Simulation summary

Ni<sub>2</sub>Ge (dinickel germanide) (P-62m)
functional: DFT-r2SCAN
unit-cell edge length a: 6.477 Å
unit cell dimension c: 2.895 Å
volumetric mass density: 8.999 g/cc
average nearest-neighbor distance: 2.366 Å

CuAgSbO<sub>3</sub> (Pc)
functional: DFT-HSE06
unit-cell edge length a: 6.087 Å
lattice parameter b: 6.011 Å
unit cell dimension c: 10.30 Å
volumetric mass density: 6.911 g/cc
average nearest-neighbor distance: 1.984 Å
β (conventional cell): 119.5 °

cubic strontium stannate, (111)-plane biaxial strain: -1.5%
functional: DFT-HSE06
unit-cell edge length a: 4.035 Å
volumetric mass density: 6.432 g/cc
average nearest-neighbor distance: 2.179 Å
shortest Sr nearest-neighbour distance: 2.828 Å
maximum distance from Sr to its first-shell neighbors: 2.878 Å
strain along the (111) plane normal: 1.132 %
observed: unstrained SrSnO3 (orthorhombic, Pnma): density = 6.56 g/cm³ (powder, X-ray density)

Mg<sub>2</sub>BeZn<sub>2</sub>Te<sub>5</sub> (I-4m2), -2.4% strain applied along the [110] axis
functional: DFT-HSE06
remark: doubtful: the cell may not be fully relaxed
unit-cell edge length a: 4.288 Å
unit cell dimension c: 31.55 Å
volumetric mass density: 4.733 g/cc
average nearest-neighbor distance: 2.639 Å
shortest Be nearest-neighbour distance: 2.511 Å
maximum distance from Be to its first-shell neighbors: 2.511 Å

Cu2FeAlO4 (P-3m1)
functional: DFT-r2SCAN
remark: doubtful: the run may have ended in a false, metastable or unconverged electronic or spin state
unit-cell edge length a: 2.862 Å
unit cell dimension c: 11.32 Å
volumetric mass density: 5.665 g/cc
average nearest-neighbor distance: 1.867 Å

VMnFeGa (F-43m), +3.6% strain applied along the [111] axis
functional: DFT-PBEsol
unit-cell edge length a: 5.723 Å
volumetric mass density: 8.214 g/cc
average nearest-neighbor distance: 2.450 Å
shortest Mn nearest-neighbour distance: 2.448 Å
maximum distance from Mn to its first-shell neighbors: 2.567 Å
mean lateral strain ε<sub>lat</sub>: -0.865 %

ordered WSi<sub>1.5</sub>Ge<sub>0.5</sub> (Amm2)
functional: DFT-r2SCAN
unit-cell edge length a: 4.585 Å
lattice parameter b: 4.585 Å
unit cell dimension c: 7.896 Å
volumetric mass density: 10.50 g/cc
average nearest-neighbor distance: 2.604 Å
shortest Ge nearest-neighbour distance: 2.615 Å

BeCd<sub>4</sub>S<sub>5</sub> (I-4), (001)-plane biaxial strain: +1.5%
functional: DFT-HSE06
unit-cell edge length a: 9.069 Å
unit cell dimension c: 5.582 Å
volumetric mass density: 4.477 g/cc
average nearest-neighbor distance: 2.342 Å
shortest Be nearest-neighbour distance: 2.145 Å
maximum distance from Be to its first-shell neighbors: 2.145 Å

C<sub>5</sub>H<sub>11</sub>NO<sub>5</sub> (Cc)
functional: HSE06+D3
unit-cell edge length a: 9.216 Å
unit cell dimension c: 7.810 Å
volumetric mass density: 1.546 g/cc
average nearest-neighbor distance: 1.096 Å
β (conventional cell): 111.8 °
shortest H nearest-neighbour distance: 0.981 Å

SrGa<sub>2</sub>Te<sub>4</sub> (Cccm)
functional: DFT-r2SCAN
unit-cell edge length a: 6.774 Å
lattice parameter b: 11.79 Å
unit cell dimension c: 11.85 Å
volumetric mass density: 5.173 g/cc
average nearest-neighbor distance: 2.756 Å
observed: a = 6.74, b = 11.621, c = 11.634 Å (diffraction, on the paper's own axes)

Ag<sub>2</sub>CuPO<sub>4</sub> (P1), +1.6% strain applied along the [001] axis
functional: DFT-HSE06
unit-cell edge length a: 4.961 Å
lattice parameter b: 4.900 Å
unit cell dimension c: 5.563 Å
volumetric mass density: 5.786 g/cc
average nearest-neighbor distance: 1.778 Å
shortest Ag nearest-neighbour distance: 2.320 Å

Pb<sub>4</sub>Fe<sub>3</sub>O<sub>8</sub>F (P4/mmm), at 3 GPa
functional: DFT-r2SCAN
unit-cell edge length a: 3.853 Å
unit cell dimension c: 14.97 Å
volumetric mass density: 8.542 g/cc
average nearest-neighbor distance: 2.152 Å
mean bond length between the F site and its 22 nearest neighbours: 3.472 Å

Mn<sub>3</sub>Pt<sub>5</sub> (P2/m), (001)-plane biaxial strain: -0.5%
functional: DFT-PBEsol
unit-cell edge length a: 5.398 Å
lattice parameter b: 3.838 Å
unit cell dimension c: 5.458 Å
volumetric mass density: 16.75 g/cc
average nearest-neighbor distance: 2.662 Å
shortest Mn nearest-neighbour distance: 2.632 Å

Ba<sub>2</sub>Li<sub>6</sub>In (P-3m1), -3% strain applied along the [0001] axis
functional: DFT-r2SCAN
unit-cell edge length a: 6.544 Å
unit cell dimension c: 7.095 Å
volumetric mass density: 2.721 g/cc
maximum distance from Li to its first-shell neighbors: 3.850 Å

ordered Mg<sub>0.2</sub>Cd<sub>0.4</sub>Zn<sub>0.4</sub>O (P1), (001)-plane biaxial strain: -2%
functional: DFT-r2SCAN
unit-cell edge length a: 3.279 Å
lattice parameter b: 4.819 Å
unit cell dimension c: 8.912 Å
volumetric mass density: 5.722 g/cc
average nearest-neighbor distance: 2.005 Å
shortest Zn nearest-neighbour distance: 1.946 Å

ScTaPt<sub>4</sub>Ga<sub>2</sub> (P-6m2)
functional: DFT-r2SCAN
unit-cell edge length a: 4.248 Å
unit cell dimension c: 8.516 Å
volumetric mass density: 14.30 g/cc
average nearest-neighbor distance: 2.619 Å
shortest Pt nearest-neighbour distance: 2.527 Å
maximum distance from Pt to its first-shell neighbors: 2.934 Å